Crystal & Space group & System & Theory & Remark & Result & observed \\
\hline
Au$_6$CdZrSe$_6$ & R3, no. 146 & +0.75% biaxial strain parallel to (0001) & GLLB-SC & - & theoretical electronic band gap 1.19 eV & - \\
Cd3TeO6 & P21/c & -3% biaxial strain in the (010) plane & PBEsol & - & a 5.351 Å; lattice parameter b 5.829 Å; lattice parameter c 9.478 Å; ρ 7.629 g cm⁻³; ⟨d$_{NN}$⟩ 2.027 Å; minimum first-shell distance around O 1.924 Å & Cd3TeO6 (P21/c): a = 5.499, b = 5.639 Å (X-ray diffraction, on the paper's own axes) \\
rhombohedral graphite (C) & - & -2% biaxial strain parallel to (0001) & GFN1-xTB (tight binding) & - & atomic volume 8.3 Å³/atom & unstrained C (R-3m): volume = 8.74 Å³/atom (diffraction) \\
TaNbSe$_2$S$_2$I$_4$ & - & free-standing 2D crystal, uniaxial strain ε$_{yy}$ = +0.75%, y in-plane and ⊥ shortest lattice vector & PBE & doubtful & orientationally averaged effective hole mass (harmonic average) 1.448 mₑ & - \\
ReO3-type WO$_3$ & - & -0.8% biaxial strain parallel to (110) & PBE+rVV10L & - & atomic volume 13.9 Å³/atom & unstrained WO3 (P21/c): volume = 13.24 Å³/atom (diffraction) \\
ordered MoS$_{0.5}$Se$_{1.5}$ & - & free-standing 2D crystal & GFN1-xTB (tight binding) & - & orientationally averaged effective hole mass (harmonic average) 1.962 mₑ & - \\
Ge3Si & C2/m & +1.6% biaxial strain in the (100) plane, other dimensions held & PBEsol & - & ⟨d$_{NN}$⟩ 2.424 Å; minimum first-shell distance around Ge 2.428 Å; longest Ge–neighbour distance in the first coordination sphere 2.497 Å & - \\
Ba5Eu2Pd13 & P-3m1 & - & PBE+U & - & largest atomic spin magnetic moment 6.740 μB & - \\
wurtzite ZnSe & P63mc & +3% biaxial strain in the (0001) plane & PBE & - & atomic volume 24.5 Å³/atom & unstrained ZnSe (P63mc): volume = 22.39 Å³/atom (diffraction) \\
InGa$_2$P$_3$ & Imm2, no. 44 & - & PBE & - & atomic volume 22.7 Å³/atom & - \\
zinc-blende AlAs & F$\bar{4}$3m, no. 216 & -1.5% uniaxial strain parallel to [111] & MACE-MPA-0 (machine-learned potential) & - & atomic volume 23.2 Å³/atom & unstrained AlAs (F-43m): volume = 22.67 Å³/atom (diffraction) \\
In$_4$N$_2$PSb & Cm, no. 8 & - & r²SCAN+SOC & doubtful: it includes the strain energy of another functional's geometry & enthalpy of formation 0.11 eV per atom & - \\
Al$_4$P$_2$AsSb & Pmm2, no. 25 & - & PBE & - & lowest optical-branch frequency at the BZ center (negative for an imaginary mode) 73.36 1/cm & - \\
rock-salt BaTe & - & +1.2% uniaxial strain parallel to [001] & PBEsol & - & atomic volume 42.3 Å³/atom & unstrained BaTe (Fm-3m): volume = 42.62 Å³/atom (diffraction) \\
ordered Sn$_{0.5}$Si$_{0.5}$C & P$\bar{4}$m2, no. 115 & - & HSE06@PBE & - & theoretical electronic band gap 1.90 eV & - \\
VBiCl & P3m1 & - & rev-vdW-DF2 & - & avg. Fermi velocity v$_F$ 1.806 10⁵ m/s; largest atomic spin magnetic moment 1.050 μB & - \\
LaMnGa$_2$ & P4/mmm, no. 123 & ε$_{biax}$ = +2.4% in the (001) plane, all other strains zero & PBEsol & - & near-Fermi-level density of states (DOS, window half-width ≈ 0.2 eV) 0.795 states/eV per atom; spin polarization around the Fermi energy -30.39 %; largest atomic spin magnetic moment 3.229 μB; ΔE vs. the undeformed cell 9.273 meV atom⁻¹; average in-plane normal stress (+ tensile, − compressive) 3.376 GPa & - \\
ThInTe & P4/nmm, no. 129 & - & PBEsol & - & atomic volume 28.4 Å³/atom & - \\
ordered ZnS$_{0.6}$Te$_{0.4}$ & C2, no. 5 & +1% uniaxial strain parallel to [010] & PBEsol & - & theoretical electronic band gap 1.45 eV & - \\
Al3As2Sb & I-4m2 & - & PET-OMAD-S (machine-learned potential) & without LO-TO splitting & highest Γ-point phonon frequency 359 1/cm & - \\
PbSiGeC & R3m, no. 160 & - & PBE & - & atomic volume 20.6 Å³/atom & - \\
HfGe$_2$TiO$_8$ & C2/m, no. 12 & +1% biaxial strain parallel to (010) & r²SCAN & - & orientationally averaged effective hole mass (harmonic average) 1.784 mₑ; ΔE vs. the undeformed cell 2.397 meV atom⁻¹; average in-plane normal stress (+ tensile, − compressive) 3.954 GPa & - \\
WS$_2$ & - & free-standing 2D crystal, uniaxial strain ε$_{yy}$ = +3.2%, y in-plane and ⊥ shortest lattice vector & HSE06@PBE & - & VBM depth below vacuum 5.88 eV & - \\
RuAlN & P4/nmm, no. 129 & - & PBE & - & atomic volume 13.5 Å³/atom & - \\